Simulation summary

Crystal & Space group & System & Method & Calculated electronic band gap [eV] & measured \\
\hline
lead tin oxide PbSn$_2$O$_3$ & P2$_1$/m, #11 & (010) surface, slab thickness = 7.9 Å & HSE06@PBE & 1.5 & - \\
α-SnS(010) surface & - & slab thickness = 4.0 Å & r²SCAN & 1.4 & bulk SnS (herzenbergite, Pnma): band gap = 1.1 eV (indirect) \\
CdZnSe2 & Pmc21 & (010) surface, 14.4 Å film & HSE06@PBE & 2.1 & bulk CdZnSe2 (alloy, F-43m): band gap = 2.1 eV (experimental value quoted from Adachi's 2009 compilation) \\
Hf3ZrO8 & P1 & - & HSE & 5.5 & - \\
BN & P-6m2, #187 & - & GGA-PBE & 4.3 & optical gap = 6.04 eV (deep-UV cryogenic micro-photoluminescence of the exciton) \\
WMoS$_2$Te$_2$ & Cm, #8 & 2D sheet, 2-layer stack & HSE06@PBE & 1.6 & - \\
Al$_2$AsSb & P3m1, #156 & - & GLLB-SC & 1.1 & - \\
NaMgF3 & Pnma & (001) surface, 8.0 Å film & DFT-LDA & 5.6 & - \\
CaMg intermetallic & R-3m, #166 & - & GGA-PBE & 0.0 & - \\
TiTaRuCo & P4mm & - & GGA-PBE & 0.0 & - \\
MgCdSSe(11-20) surface & R3m, #160 & slab thickness = 4.2 Å & HSE & 3.6 & - \\
Ta$_6$SnPb intermetallic & Pm-3, #200 & - & r2SCAN+rVV10 & 0.0 & - \\
SnSi$_2$Ge$_3$(100) surface & I-4m2, #119 & 4.1 Å slab, dangling bonds saturated with H & GLLB-SC & 2.2 & - \\
PbBrI & R3m, #160 & 2D sheet, 2-layer stack & HSE06@PBE & 3.3 & - \\
hafnium titanium nitride HfTiN & Cmmm, #65 & (010) surface, slab thickness = 7.5 Å & GGA-PBEsol & 0.0 & - \\
Hf$_3$SSe$_5$ & Cm, #8 & 2D sheet, layer count 1 & r2SCAN+D3(BJ) & 1.0 & - \\
SnGeSb$_4$Te$_8$ & C2/m, #12 & 2D sheet, 2-layer stack & DFT-LDA & 0.4 & - \\
BaNiS2 & P4/nmm & (001) surface, 8.8 Å film & GGA-PBEsol & 0.0 & - \\
CoAl$_6$ intermetallic & Immm, #71 & (010) surface, slab thickness = 5.6 Å & GGA-PBE & 0.0 & - \\
TiSnSSe$_3$ & Pm, #6 & 2D sheet, 3-layer stack & DFT-LDA & 0.0 & - \\
gallium aluminum antimonide Ga$_3$Al$_2$Sb$_5$ & - & film with its surfaces parallel to the (11-20) planes, approximately 9 Å thick, {110} in cubic notation, with arsenic replacing the outermost antimony & HSE06@PBE & 1.2 & - \\
BaCaPt3O8 & R3m & - & DFT-LDA & 0.4 & - \\
gallium phosphide GaP & - & (110) surface, slab thickness = 9.6 Å & PBE0@PBE & 2.2 & bulk GaP (zincblende, F-43m): band gap = 2.25 eV (300 K) \\
ZnO & P42/mnm & - & HSE06@PBE & 2.5 & ZnO (phase not stated): band gap = 3.4 eV (Zn-excess phosphor) \\